Simulation summary

Formula  Space group  expt.  Method  Result
rhombohedral BaHf3P4  R-3m  -  GGA-PBE  formation energy -1.20 eV per atom
hexagonal NaHg2O2I  P6_222  volume 21.50 Å³/atom (diffraction)  r²SCAN  volume 21.8 Å³ per atom